Calculated properties

Task: estimate the optB86b-vdW result for marcasite-type RuSb₂.
Answer: formation energy from the elements -0.21 eV/atom
As measured, RuSb2 (Pnnm) has a formation enthalpy of -50.39 kJ/mol (powder, high-temperature direct synthesis calorimetry).

Q: What does DFT-r2SCAN give for Ca2MnGe2 (Cmcm)?
A: The magnetic moment is 0.00 μ_B/atom.

Q: What does r2SCAN0 give for B2 NaCl (Pm-3m)?
A: The magnetic moment is 0.00 μ_B/atom.

Task: estimate the r2SCAN+U result for triclinic Ca₄Fe₃TaO₁₂ (P1̄).
Answer: crystallographic density D_x 5.18 g/cm^3 and energy relative to competing phases 8 meV per atom

Q: What does DFT-r2SCAN give for Na3RuO4 (P2/c)?
A: The maximum local magnetic moment is 1.45 Bohr magnetons, the saturation magnetization is 0.00 T and the min(E_non-FM) − E_FM is -64 meV per magnetic atom.

Task: estimate the DFT-PBE result for hexagonal Ti₃InB₄ (P6̄m2).
Answer: B_0 174 GPa

Q: What does DD-RSH-CAM with spin-orbit coupling give for monoclinic Ra₃As₂S₈ (C2/c)?
A: The calculated minimum direct energy gap less the fundamental gap with the dielectric-dependent range-separated hybrid DD-RSH-CAM is 0.00 eV.

Task: estimate the DFT-r2SCAN result for trigonal Rb₂Li₃In₃O₇ (P31m).
Answer: volume 13.3 Å3/atom